Simulation summary

r2SCAN+rVV10//rev-vdW-DF2 gives the (101) surface plane of orthorhombic rhodium silicide (RhSi) in Pnma, #62 (outer planes as cut: Rh2/Si/Si/Si at depths of 0.0/0.2/0.7/1.8 Å, axes: 5.6 × 3.1 × 6.4 Å) (remark: not checked against measurements) a work function of 4.6 eV.
DFT-PBEsol predicts that a pseudomorphic double layer of iridium on the (111) surface of rhodium (remark: the added element's arrangement is assumed) has a work function of 5.6 eV.
DFT-PBEsol predicts that the (5 $\bar{1}$ 1) free surface of cubic iridium (Ir) in Fm$\bar{3}$m, #225 (off-cut from (100), not reconstructed) (remark: not checked against measurements) has a work function of 5.5 eV.
r2SCAN+rVV10 gives the cobalt (0001) surface with a quarter of its top-layer atoms replaced by gold (remark: the added element's arrangement is assumed) a work function of 5.3 eV.
DFT-PBEsol gives the (110) surface plane of cobalt disilicide (CoSi$_2$) (fluorite structure, unreconstructed, vicinal to (111), terraces terminated by a complete Si-Co-Si trilayer, second most stable edge termination in PBEsol at mid-range chemical potentials, lowest-coordinated atom 3-fold Si, Si excess of 1 per period relative to bulk plus terraces) (remark: not checked against measurements) a work function of 4.9 eV.
When TaSi2 (P6222) is measured, the work function is 4.71 eV (298 K). RPBE//rev-vdW-DF2 gives the (10$\bar{1}$1) surface plane of hexagonal tantalum disilicide (TaSi$_2$) in P6$_4$22, #181 (outer planes as cut: Ta/TaSi/Si/Si at depths of 0.0/0.6/1.1/1.7 Å) (remark: not checked against measurements) a work function of 3.5 eV.
As measured, Ni2Si (Pnma) has a work function of 4.94 eV. rev-vdW-DF2 gives the (010) surface plane of orthorhombic dinickel silicide (Ni$_2$Si) in Pnma, #62 (axes: 5.0 × 3.7 × 7.0 Å) (remark: not checked against measurements) a work function of 5.1 eV.
rev-vdW-DF2 predicts that cubic IrAl (100) in Pm$\bar{3}$m, #221 (outer planes as cut: Al/Ir/Al/Ir at depths of 0.0/1.5/3.0/4.5 Å) (remark: not checked against measurements) has a work function of 4.5 eV.
Experimentally, TiSi2 (Fddd) has a work function of 3.95 eV. RPBE//rev-vdW-DF2 predicts that the (113) surface of TiSi2 in Fddd (outer planes as cut: Ti/Si/Si/Si at depths of 0.0/0.2/0.8/1.0 Å, axes: 4.8 × 8.3 × 8.5 Å) (remark: not checked against measurements) has a work function of 3.6 eV.
r2SCAN+rVV10 predicts that the tantalum (110) surface with a quarter of its top-layer atoms replaced by titanium (remark: the slab's magnetism may be an artefact; the added element's arrangement is assumed) has a work function of 4.8 eV.
Experimentally, CoSi (P213) has a work function of 4.87 eV (polycrystal). rev-vdW-DF2 predicts that the (210) surface of CoSi in P213 (outer planes as cut: Co/Si/Si/Co at depths of 0.0/0.1/0.2/0.3 Å) (remark: not checked against measurements) has a work function of 4.8 eV.
Experimentally, the (110) surface of NiAl (Pm-3m) has a work function of 4.8 eV (single crystal, (110) face). RPBE//rev-vdW-DF2 gives the (110) surface of NiAl in Pm-3m (remark: not checked against measurements) a work function of 4.6 eV.
r2SCAN+rVV10//rev-vdW-DF2 predicts that monoclinic CuAl (100) in C2/m, #12 (outer planes as cut: Al/Cu/AlCu/Cu at depths of 0.0/0.1/1.2/2.3 Å, axes: 12.1 × 4.1 × 6.9 Å) (remark: not checked against measurements) has a work function of 4.2 eV.
r2SCAN+rVV10//rev-vdW-DF2 predicts that the (001) surface plane of tetragonal copper dialuminide (CuAl$_2$) in I4/mcm, #140 (outer planes as cut: Cu2/Al4/Cu2/Al4 at depths of 0.0/1.2/2.4/3.7 Å, axes: 6.0 × 6.0 × 4.9 Å) (remark: not checked against measurements) has a work function of 4.3 eV.
RPBE//rev-vdW-DF2 predicts that the (010) surface plane of orthorhombic scandium monosilicide (ScSi) in Cmcm, #63 (outer planes as cut: Si/Si/Sc/Sc at depths of 0.0/1.6/2.2/4.4 Å, axes: 4.0 × 9.9 × 3.7 Å) (remark: not checked against measurements) has a work function of 5.3 eV.
rev-vdW-DF2 gives the (011) surface plane of orthorhombic titanium monosilicide (TiSi) in Pnma, #62 (outer planes as cut: Si2/Si2/Ti2/Ti2 at depths of 0.0/0.6/1.4/2.1 Å, axes: 6.5 × 3.6 × 5.0 Å) (remark: not checked against measurements) a work function of 5.1 eV.
Experiment gives TiN (Fm-3m) a work function of 4.6 eV. DFT-PBEsol gives the (223) surface plane of cubic titanium nitride (TiN) in Fm$\bar{3}$m, #225 (off-axis (111) (N termination), non-reconstructed, step termination of second-lowest PBEsol energy at midpoint μ, min. coordination 3 at Ti, nitrogen deficiency of 1.3 atoms/period after accounting for bulk and terraces) (remark: not checked against measurements) a work function of 4.9 eV.
Experiment gives Mo (bcc, Im-3m) a work function of 4.6 eV. LDA on rescaled PBEsol geometries gives the (734) surface plane of cubic molybdenum (Mo) in Im$\bar{3}$m, #229 (off-cut from (211), not reconstructed) (remark: not checked against measurements) a work function of 4.4 eV.
RPBE//rev-vdW-DF2 gives the (111) surface plane of orthorhombic hafnium monosilicide (HfSi) in Pnma, #62 (outer planes as cut: Si/Hf/Si/Si at depths of 0.0/0.1/0.8/1.2 Å, axes: 6.9 × 3.8 × 5.2 Å) (remark: not checked against measurements) a work function of 4.0 eV.
Experiment gives the (111) surface of Cu (Fm-3m) a work function of 4.86 eV (single crystal, (111) face, photoelectric). DFT (r2SCAN) predicts that the (111) surface plane of cubic copper (Cu) in Fm$\bar{3}$m, #225 (slab thickness 16.5 Å, relaxed 1×1 surface cell, interlayer spacing at the cut 2.06 Å) has a work function of 4.8 eV.
optB88-vdW//rev-vdW-DF2 gives the (210) surface plane of cubic ruthenium aluminide (RuAl) in Pm$\bar{3}$m, #221 (outer planes as cut: Ru/Al/Ru/Al at depths of 0.0/0.7/1.3/2.0 Å) (remark: not checked against measurements) a work function of 4.7 eV.
rev-vdW-DF2 predicts that the (01-11) surface of Ni2Al3 in P-3m1 (outer planes as cut: Ni/Al/Ni/Al at depths of 0.0/0.5/1.1/1.4 Å, axes: 4.0 × 4.0 × 4.9 Å) (remark: not checked against measurements) has a work function of 4.7 eV.
r2SCAN+rVV10 gives the gold (100) surface a work function of 5.1 eV.
rev-vdW-DF2 gives orthorhombic Rh$_2$Si (001) in Pnma, #62 (outer planes as cut: Si/Rh/Rh/Si at depths of 0.0/0.3/1.3/1.6 Å, axes: 5.5 × 3.9 × 7.4 Å) (remark: not checked against measurements) a work function of 4.9 eV.
When TaN (phase not stated) is measured, the work function is 4.3 eV (film, approximate, gate metal). DFT (r2SCAN) gives the (11-22) surface of TaN in P-6m2 (WC-type structure, 15.4 Å slab, relaxed in the 1×1 cell, cut between atomic planes 1.03 Å apart, with Ta and N outermost on both sides) a work function of 3.1 eV.
When NiSi (Pnma) is measured, the work function is 4.82 eV. RPBE//rev-vdW-DF2 gives the (111) surface plane of orthorhombic nickel monosilicide (NiSi) in Pnma, #62 (outer planes as cut: Ni/Si/Si/Ni at depths of 0.0/0.1/0.2/0.3 Å, axes: 5.2 × 3.4 × 5.6 Å) (remark: not checked against measurements) a work function of 4.6 eV.
r2SCAN+rVV10 on rescaled PBEsol geometries gives the (3 2 $\bar{1}$) free surface of molybdenum disilicide (MoSi$_2$) (C11b structure, unreconstructed, vicinal to (110), second lowest-energy edge termination in PBEsol at midway chemical potentials, whose least coordinated atom is Si with 5 neighbours, with 1 more Si atom per period than the crystal and its terraces would have) (remark: not checked against measurements) a work function of 4.8 eV.
RPBE//rev-vdW-DF2 predicts that cubic PdAl (201) in P2$_1$3, #198 (outer planes as cut: Al/Pd/Pd/Pd at depths of 0.0/0.2/0.4/0.8 Å) (remark: not checked against measurements) has a work function of 4.3 eV.
Experimentally, IrSi (Pnma) has a work function of 5.08 eV (photoemission in UHV). r2SCAN+rVV10//rev-vdW-DF2 predicts that the (011) surface plane of orthorhombic iridium monosilicide (IrSi) in Pnma, #62 (outer planes as cut: Ir2/Si2/Si2/Ir2 at depths of 0.0/0.8/1.9/2.7 Å, axes: 5.6 × 3.3 × 6.3 Å) (remark: not checked against measurements) has a work function of 4.8 eV.
When VSi2 (P6222) is measured, the work function is 3.2 eV (298 K). optB88-vdW//rev-vdW-DF2 predicts that the (10$\bar{1}$1) surface plane of hexagonal vanadium disilicide (VSi$_2$) in P6$_2$22, #180 (outer planes as cut: Si2/Si/VSi/V at depths of 0.0/0.6/1.1/1.7 Å) (remark: not checked against measurements) has a work function of 5.1 eV.
LDA on rescaled PBEsol geometries predicts that the (553) surface plane of nickel disilicide (NiSi$_2$) (fluorite structure, unreconstructed, terrace ending in a whole Si-Ni-Si layer, vicinal to (111), third lowest-energy edge termination in PBEsol at midway chemical potentials, whose least coordinated atom is Si with 4 neighbours, with 1 more Si atom per period than the crystal and its terraces would have) (remark: not checked against measurements) has a work function of 5.0 eV.
optB88-vdW//rev-vdW-DF2 gives the (213) surface of NbAl3 in I4/mmm (outer planes as cut: Al/Al/Al/Nb at depths of 0.0/0.4/0.7/1.1 Å, axes: 3.8 × 3.8 × 8.6 Å) (remark: not checked against measurements) a work function of 4.4 eV.